Simulation summary

## Ba3Zr2PbO9 in P-3m1, (0001) biaxial strain, ε = -2.25%
B1WC results
calculated direct band gap: 4.853 eV

## Hf5ZrO6 in P-6, +1.5% shear, axes [1-100] and [0001]
SevenNet-0 (machine-learned potential) results
remark: without LO-TO splitting
highest Γ-point phonon frequency: 598 cm^-1

## CdHgZn6Se8 in P3m1
Stillinger-Weber (force field) results
Hill-averaged shear modulus GH: 27.42 GPa
Hill-averaged Young's modulus: 71.71 GPa
elastic modulus C11: 108.5 GPa
elastic modulus C12: 46.77 GPa
elastic modulus C13: 38.93 GPa
elastic modulus C33: 95.14 GPa

## Al4PAs3 in P3m1
BEEF-vdW results
average volume per atom: 22.9 Å³/atom

## vanadium aluminum carbide MAX phase, (10-10) biaxial strain, ε = -1.5%
r2SCAN results
electron-phonon coupling constant λ: 0.322
mean free path of electrons at 300 K: 7.484 nm

## Rb2Ca2PAs in P4mm
PBEsol results
ΘD (elastic): 207.1 K

## rhombohedral S in R-3, at 1 GPa
LDA results
lowest q = 0 optical phonon frequency ν_opt (minus sign if imaginary): 128.3 cm^-1

## Pd2Se2IBr3 in Pm
r²SCAN+rVV10 results
heat of formation: -0.45 eV/atom

## lanthanum scandate in R-3
r²SCAN+D3(BJ) results
average volume per atom: 14.2 Å³/atom
experimental value: LaScO3 (Pnma): volume 13.31 Å³/atom (diffraction)

## magnesium germanium nitride in R3m
PBEsol on HSE06 bands + spin-orbit coupling results
electron mobility (directional average, 300 K): 903.3 cm2/V·s
electron mobility in the ab plane at 300 K: 1002 cm2/V·s
μe,∥c (300 K): 705.2 cm2/V·s

## Ni3In in Pm-3m
HSE12 results
remark: without LO-TO splitting
highest Γ-point phonon frequency: 250 cm^-1

## niobium monoxide in Pm-3m, (110) biaxial strain, ε = +3%
SOGGA11 results
remark: without LO-TO splitting
highest Γ-point phonon frequency: 433 cm^-1

## Ca2TlIO6 in R3
AM05 results
heat of formation: -1.60 eV/atom

## K2TeBr4I2 in I4/m, +3% biaxial strain in the (001) plane
PBEsol results
static dielectric constant ε0: 10.5

## K2Li4AsSb in Pmm2
r2SCAN results
heat of formation: -0.70 eV/atom

## Ag2Cu3Al2 in C2/m, -1% [001] uniaxial strain
PBEsol results
lowest q = 0 optical phonon frequency ν_opt (minus sign if imaginary): 83.24 cm^-1